SrGaSn3 (space group I4mm) by rev-vdW-DF2 → computed band gap 0.00 eV
TiHf3CN3 (space group Amm2, orthorhombic) by vdW-DF3-opt1 (remark: doubtful: it includes the strain energy of another functional's geometry) → formation energy -1.80 eV/atom
ScTaO4 (scandium orthotantalate) (space group C2/c, monoclinic) by DFT-PBEsol → lowest optical phonon at the zone centre (negative if imaginary) 105.2 cm⁻¹
VLiBeO4 (space group I-4, tetragonal) by r²SCAN+D3(BJ) → electron effective mass 3.81 m_e
NiRhP (space group F-43m, cubic), same cell size and shape as CuNiP by DFT-r2SCAN → magnetic moment 0.00 μB/atom
WLuSr2O6 (space group C2/m, monoclinic) by AM05 → volume 13.6 Å³/atom
GeCdZn5Se7 (space group R3m, rhombohedral) by DFT (LDA) → hole mass (harmonic mean over directions) 0.354 m_e
MoWSi2C4 (space group P3m1, trigonal), +2% uniaxial strain parallel to [0001] by DFT-HSE06 → volume 11.5 Å³/atom
RbLiZnF6 (space group P312), +0.75% uniaxial strain along [0001] by BEEF-vdW (remark: doubtful: the average over energy may be far from the value at the Fermi level itself, and can even change the other way) → density of states within about 0.2 eV of the Fermi level 1.697 states/eV per atom
cubic titanium disulphide, -1.5% isotropic strain within the (110) plane by DFT (LDA) → volume 17.5 Å³/atom [experimental value: unstrained TiS2 (C2/m): volume = 39.12 Å³/atom (diffraction)]
InSrClBr2 (space group P21/m, monoclinic) by PET-OMAD-S (machine-learned potential) → volume 32.7 Å³/atom
AlGaNbTi (space group Pmmm, orthorhombic), +1% isotropic strain within the (100) plane by DFT-HSE06 (remark: doubtful: the k-mesh, or the interpolation on it, may be too coarse) → density of states within about 0.2 eV of the Fermi level 0.422 states/eV per atom
HfTe2 (hafnium(IV) telluride) (space group P63mc, hexagonal), +1% isotropic strain within the (0001) plane by rVV10 (remark: without LO-TO splitting) → highest zone-center phonon 172 cm-1
AgCuZrMg (space group F-43m, cubic) by EAM (force field) → longitudinal speed of sound in a polycrystal 4.577 km/s, transverse speed of sound in a polycrystal 2.084 km/s, elastic Debye temperature 266.1 K
wurtzite CdTe (space group P63mc) by DD-RSH-CAM → computed band gap 1.78 eV [experimental value: CdTe (P63mc): band gap = 1.47 eV (film, UV-Vis absorption)]
MoZn3O6 (space group R3, rhombohedral), -2% isotropic strain within the (0001) plane by DFT-r2SCAN → energy relative to the unstrained cell 8.149 meV/atom, mean in-plane stress, positive in tension -6.259 GPa